Computed values

We ran r²SCAN on Sc<sub>4</sub>Te<sub>3</sub>SeS<sub>3</sub> (space group #5) and found that its formation enthalpy is -1.70 eV/atom.
When Cr2WRh9 (space group P-3m1) is calculated with r2SCAN-L (remark: doubtful: it includes the strain energy of another functional's geometry), the formation enthalpy is -0.15 eV/atom.
We ran MS0 on RuMn<sub>4</sub>Ta (space group #216) and found that its formation enthalpy is 0.03 eV/atom.
We ran GGA-PBEsol on CaF<sub>2</sub> (space group #225) (starting from the Immm structure) and found that its formation enthalpy is -3.97 eV/atom. As measured, it has a formation enthalpy of -1228 kJ/mol (298 K).
When Pd<sub>2</sub>VAl (space group #123) is calculated with r²SCAN, the formation enthalpy is -0.51 eV/atom.
We ran PET-OMat-S (machine-learned potential) on NiPdGeSi (space group #31) and found that its formation enthalpy is -0.39 eV/atom.
We ran PET-OMat-S+D3(BJ) (machine-learned potential) on CsScTe2 (space group R3m) and found that its formation enthalpy is -1.25 eV/atom.
When ordered BeS<sub>0.5</sub>Te<sub>0.5</sub> (space group #122) is calculated with r²SCAN, the formation enthalpy is -0.78 eV/atom.
When MgHgZn2Se4 (space group I-42m) is calculated with SevenNet-0 (machine-learned potential), the formation enthalpy is -0.71 eV/atom.
When Mg<sub>2</sub>Ge<sub>2</sub>PSb<sub>3</sub> (space group #5) is calculated with PET-OMAD-S (machine-learned potential), the formation enthalpy is -0.09 eV/atom.
We ran GGA-PBEsol on ScLa (space group P4/nmm) and found that its formation enthalpy is 0.07 eV/atom.
We ran r2SCAN+rVV10+SOC on ZrRb<sub>2</sub>Cl<sub>4</sub>Br<sub>2</sub> (space group #139) (remark: doubtful: it includes the strain energy of another functional's geometry) and found that its formation enthalpy is -2.25 eV/atom.
We ran HSE on CuNa<sub>2</sub>PS<sub>4</sub> (space group #121) and found that its formation enthalpy is -0.70 eV/atom.
We ran rVV10 on ordered WSe<sub>0.25</sub>Te<sub>1.75</sub> (space group #8) and found that its formation enthalpy is -0.02 eV/atom.
We ran MACE-MPA-0 (machine-learned potential) on Be<sub>4</sub>S<sub>3</sub>O (space group #215) and found that its formation enthalpy is -1.38 eV/atom.
We ran OFR2 on Ga<sub>4</sub>InP<sub>3</sub>Sb<sub>2</sub> (space group #160) and found that its formation enthalpy is -0.26 eV/atom.
We ran PET-OMAD-S (machine-learned potential) on CuAuIrTi (space group #47) and found that its formation enthalpy is -0.38 eV/atom.
When M-TaYO<sub>4</sub> (space group #15) is calculated with GGA-PBEsol, the formation enthalpy is -3.37 eV/atom. Measurements on it find a formation enthalpy of -2067 kJ/mol (powder, 298 K, oxide melt solution calorimetry).
When Tl<sub>2</sub>O<sub>2</sub>ClI (space group #25) is calculated with HSE06+D3(BJ), the formation enthalpy is -0.69 eV/atom.
We ran GGA-PBEsol on ordered CaSe<sub>0.25</sub>Te<sub>0.75</sub> (space group #65) and found that its formation enthalpy is -1.74 eV/atom.
When Sn<sub>2</sub>PdAg (space group #123) is calculated with RPA@r2SCAN, the formation enthalpy is -0.13 eV/atom.
When Ca<sub>3</sub>STe<sub>2</sub> (space group #164) is calculated with r2SCAN+D3(BJ) (remark: doubtful: it includes the strain energy of another functional's geometry), the formation enthalpy is -2.10 eV/atom.
We ran r2SCAN+SOC on AlAgSeTe (space group #9) and found that its formation enthalpy is -0.57 eV/atom.
When Bi<sub>2</sub>Sn<sub>2</sub>S<sub>5</sub> (space group #8) is calculated with N12, the formation enthalpy is -0.32 eV/atom.